Simulation summary

- FeCS3 (R-3c): revTPSS density of states within about 0.2 eV of the Fermi level 0.228 states/eV per atom
- Bi2 Fe1 O6 Ru1 (No. 146), biaxially strained by +1% in the (0001) plane: vdW-DF-cx density of states within about 0.2 eV of the Fermi level 0.608 states/eV per atom, spin polarisation near the Fermi level 29.00 %, largest spin moment on one atom 3.558 μB
- Ag3 Cd2 Eu1 (No. 65): LDA (VWN) (remark: doubtful) density of states within about 0.2 eV of the Fermi level 0.814 states/eV per atom, spin polarisation near the Fermi level 44.37 %
- Co1 Ni2 Ru1 Si4 (No. 6), at a pressure of 6 GPa: DFT (PBEsol) density of states within about 0.2 eV of the Fermi level 0.381 states/eV per atom, spin polarisation near the Fermi level -28.23 %, largest spin moment on one atom 0.238 μB
- Se4 Ta1 W1 (No. 187): r2SCAN meta-GGA density of states within about 0.2 eV of the Fermi level 0.422 states/eV per atom
- W (Im-3m): PW91 density of states within about 0.2 eV of the Fermi level 0.460 states/eV per atom, mean Fermi velocity 8.229 10⁵ m/s
- Co2 Ge1 Pt2 Si3 (No. 6): DFT (PBE) density of states within about 0.2 eV of the Fermi level 0.215 states/eV per atom
- Ga4 N1 Sb3 (No. 38): DFT-LDA density of states within about 0.2 eV of the Fermi level 0.313 states/eV per atom
- Al6 Cu2 Ru1 (No. 139), biaxially strained by +1.5% in the (001) plane: DFT (PBEsol) density of states within about 0.2 eV of the Fermi level 0.415 states/eV per atom, mean in-plane stress, positive in tension 2.360 GPa
- C2 Hf3 N2 Zr1 (No. 99), in the Hf₃TiC₂N₂ lattice: DFT (PBE) density of states within about 0.2 eV of the Fermi level 0.197 states/eV per atom
- Al3 Co2 Fe1 Ni2 (No. 107), +0.8% uniaxial deformation along [100]: DFT (PBE) density of states within about 0.2 eV of the Fermi level 0.476 states/eV per atom, spin polarisation near the Fermi level -12.89 %, largest spin moment on one atom 2.774 μB
- Al2 Cu1 (No. 71): DFT (PBEsol) density of states within about 0.2 eV of the Fermi level 0.356 states/eV per atom
- PtPb4 (Ccce): DFT (PBEsol) density of states within about 0.2 eV of the Fermi level 0.477 states/eV per atom
- Ba1 O3 Ta1 (No. 221), biaxially strained by -2% in the (001) plane: DFT (PBE) density of states within about 0.2 eV of the Fermi level 0.223 states/eV per atom
- S2 Ta1 Te2 W1, atomically thin sheet: vdW-DF-cx density of states within about 0.2 eV of the Fermi level 0.599 states/eV per atom
- Au (Fm-3m), -2.25% biaxial strain in the (001) plane: DFT (PBEsol) density of states within about 0.2 eV of the Fermi level 0.283 states/eV per atom, mean Fermi velocity 13.45 10⁵ m/s, mean in-plane stress, positive in tension -1.891 GPa
- MAX-phase Ti₂AlN, biaxially strained by +0.5% in the (101̄0) plane: DFT (PBEsol) density of states within about 0.2 eV of the Fermi level 0.467 states/eV per atom, energy relative to the unstrained cell 0.755 meV/atom, mean in-plane stress, positive in tension 1.803 GPa
- Br1 Na1 Si1 Sr2 (No. 99), in the NaSr₂SiI lattice: DFT-LDA density of states within about 0.2 eV of the Fermi level 0.195 states/eV per atom
- Si4 Ti3 Zr1 (No. 6): DFT-LDA density of states within about 0.2 eV of the Fermi level 0.318 states/eV per atom
- Ta2W3 (C2/m): PBE+SOC density of states within about 0.2 eV of the Fermi level 0.491 states/eV per atom
- Co5 Ni1 (No. 10), biaxially strained by +1.5% in the (001) plane: DFT (PBEsol) density of states within about 0.2 eV of the Fermi level 1.122 states/eV per atom, spin polarisation near the Fermi level -73.38 %, largest spin moment on one atom 1.673 μB, mean in-plane stress, positive in tension 7.192 GPa
- fluorite-type CoSi₂, at a pressure of 6 GPa: r2SCAN meta-GGA density of states within about 0.2 eV of the Fermi level 0.310 states/eV per atom, mean Fermi velocity 8.075 10⁵ m/s
- Co3 Fe2 Pd3 (No. 99), in the Fe₂Co₃Ni₃ lattice: MS2 density of states within about 0.2 eV of the Fermi level 0.504 states/eV per atom, spin polarisation near the Fermi level -42.94 %, largest spin moment on one atom 2.928 μB
- S1 Ti1 (No. 194): r2SCAN meta-GGA density of states within about 0.2 eV of the Fermi level 0.547 states/eV per atom
- TiMo3Se4Te4, sheet, on the lattice of Hf3TiSe4Te4: PBE+SOC density of states within about 0.2 eV of the Fermi level 0.626 states/eV per atom
- Hf3 N5 Zr2 (No. 166), biaxially strained by +1% in the (0001) plane: DFT (PBE) density of states within about 0.2 eV of the Fermi level 0.333 states/eV per atom, energy relative to the unstrained cell 3.123 meV/atom, mean in-plane stress, positive in tension 4.199 GPa
- PtNi3Si4 (Pm), -1% biaxial strain in the (100) plane: DFT (PBE) density of states within about 0.2 eV of the Fermi level 0.294 states/eV per atom, energy relative to the unstrained cell 2.416 meV/atom, mean in-plane stress, positive in tension -2.955 GPa
- Na6 Sb2 Zn1 (No. 12): DFT (PBE) density of states within about 0.2 eV of the Fermi level 0.268 states/eV per atom
- L21 MnPd₂Sb: PBE+D2 density of states within about 0.2 eV of the Fermi level 0.413 states/eV per atom, mean Fermi velocity 5.659 10⁵ m/s, spin polarisation near the Fermi level -16.44 %, largest spin moment on one atom 4.047 μB; vs experiment: ordered moment 4.4 μB (for Mn, magnetic and neutron diffraction study)
- AuNi2Sn (Fm-3m), on the lattice of PdNi2Sn: DFT (PBE) density of states within about 0.2 eV of the Fermi level 0.514 states/eV per atom, mean Fermi velocity 6.819 10⁵ m/s, largest spin moment on one atom 0.000 μB
- C1 Hf2 Ta1 (No. 44): LAK density of states within about 0.2 eV of the Fermi level 0.768 states/eV per atom, mean Fermi velocity 2.659 10⁵ m/s
- Mo1 O6 Re1 (No. 123), at a pressure of 2.5 GPa: DFT (PBEsol) density of states within about 0.2 eV of the Fermi level 0.157 states/eV per atom